BaAlGe (P-6m2): calculated and measured properties

Lattice constant c: calculated: DFT (PBEsol) 5.066 Å; DFT (r2SCAN) 5.207 Å; DFT (PBE) 5.17 Å | expt.: 5.14 Å (experimental lattice constant quoted from Evans et al.)
Band gap: calculated: PBE+D3(BJ) 0.00 eV; rev-vdW-DF2 0.00 eV; DFT (PBEsol) 0.00 eV; vdW-DF2 0.00 eV; rSCAN 0.00 eV; RPBE 0.00 eV; WC 0.00 eV; DFT-LDA 0.00 eV; optB88-vdW 0.00 eV; PBEsol+D3(BJ) 0.00 eV; LDA+SOC 0.00 eV; DFT (PBE) 0.00 eV; DFT (r2SCAN) 0.00 eV; r2SCAN+rVV10 0.00 eV | expt.: 0 eV (a metal, no gap)
Lattice constant a: calculated: DFT (PBE) 4.383 Å; DFT (PBEsol) 4.334 Å; DFT (r2SCAN) 4.349 Å | expt.: 4.351 Å (experimental lattice constant quoted from Evans et al.)